Simulation summary

| Crystal | Space group | Case | experimental value | Theory | Atomic volume [Å^3/atom] |
|---|---|---|---|---|---|
| HgMg3S2Te2 | Cm, no. 8 | - | - | PBEsol | 28.0 |
| AlBN2 | Cm | +1% biaxial strain in the (100) plane | - | LDA | 8.9 |
| Ni6BSn2 | Fm-3m, no. 225 | - | - | r2SCAN | 12.0 |
| LaSc2Mg3 | P4/mmm, no. 123 | - | - | r2SCAN | 25.8 |
| Li2CdSnS4 | I-42m, no. 121 | - | Li2CdSnS4 (Pmn21): volume 22.48 Å³/atom (296 K, diffraction) | HSE06 | 22.7 |
| Ti2ZnAl3 | P63/mmc, no. 194 | - | - | PET-OMAD-S (machine-learned potential) | 15.3 |
| dhcp Pd | P63/mmc | -1.6% uniaxial strain along [11-20] | unstrained Pd (Fm-3m): volume 14.71 Å³/atom (diffraction) | HSE12s | 15.1 |
| NaRhTe2 | R-3m | - | - | PBEsol | 24.9 |
| Mg2ScPd3 | P4/mmm, no. 123 | - | - | PET-OMAD-S (machine-learned potential) | 16.2 |
| Co2Al2SnSi | Imma | - | - | MACE-MPA-0 (machine-learned potential) | 15.0 |
| In6N2P2SbAs | P1 | - | - | HSE06 | 23.4 |
| Al2Zr2Zn | I4/mmm, no. 139 | - | - | PET-MAD-S 1.6 (machine-learned potential) | 18.1 |
| B7As2Sb5 | R3m, no. 160 | - | - | HSE06 | 16.6 |
| Ba3CoN2O | P4/mmm, no. 123 | - | - | r2SCAN | 21.8 |
| Ba4SiP | P4/mmm | - | - | MACE-MPA-0 (machine-learned potential) | 39.6 |
| B1 cadmium oxide | - | - | volume 12.95 Å³/atom (diffraction) | PBEsol | 13.0 |
| GaB2NAs2 | P3m1 | at 1.5 GPa | - | HSE06 | 12.9 |
| Pb2ZrNbO6 | R3m, no. 160 | - | - | PBEsol | 13.8 |
| open-framework silicon (Si24) | - | under uniaxial strain of +1.6% in the [010] direction | unstrained Si (Fd-3m): volume 20.02 Å³/atom (300 K, diffraction) | HSE06 | 21.8 |
| Mn2N (dimanganese nitride) | Pnnm, no. 58 | - | - | r2SCAN | 10.0 |
| Ba2LaVO6 | Fm-3m, no. 225 | - | - | r2SCAN | 15.2 |
| Zr4SnPN2 | P-6m2, no. 187 | - | - | MACE-MPA-0 (machine-learned potential) | 16.3 |
| AgSn2Te3 | Immm, no. 71 | - | - | HSE03 | 29.1 |
| Sc2HfN | Immm, no. 71 | -2.4% (001) biaxial strain | - | PBEsol | 17.0 |